First-principles data

TiSeTe, sheet by LDA (remark: without LO-TO splitting) => maximum zone-center phonon frequency (no LO-TO splitting) 322 1/cm
TaAs (I41md) by PBEsol (remark: without LO-TO splitting) => maximum zone-center phonon frequency (no LO-TO splitting) 259 1/cm; vs lab value: highest zone-centre phonon 260.9 cm⁻¹ (non-centrosymmetric body-centred tetragonal, single crystal, 300 K, polarized Raman scattering)
MoSSe, 2D sheet, ε<sub>biax</sub> = +3% in plane by PBEsol (remark: without LO-TO splitting) => maximum zone-center phonon frequency (no LO-TO splitting) 429 1/cm
Li<sub>2</sub>MgPb (P6<sub>3</sub>/mmc, No. 194) by MACE-MPA-0 (machine-learned potential) (remark: without LO-TO splitting) => maximum zone-center phonon frequency (no LO-TO splitting) 352 1/cm
SnSiO4 (P21) by MACE-MPA-0 (machine-learned potential) (remark: without LO-TO splitting) => maximum zone-center phonon frequency (no LO-TO splitting) 1037 1/cm
ordered Cd<sub>0.5</sub>Hg<sub>0.5</sub>S<sub>0.5</sub>Te<sub>0.5</sub> (R3m, No. 160), pressurized to 0.5 GPa by Stillinger-Weber (force field) (remark: without LO-TO splitting) => maximum zone-center phonon frequency (no LO-TO splitting) 332 1/cm
zirconium ditelluride (P-3m1, No. 164), under biaxial strain of -1% in the (0001) plane by LDA (remark: without LO-TO splitting) => maximum zone-center phonon frequency (no LO-TO splitting) 227 1/cm
cadmium (P6/mmm, No. 191) by PET-OMAD-S (machine-learned potential) (remark: without LO-TO splitting) => maximum zone-center phonon frequency (no LO-TO splitting) 119 1/cm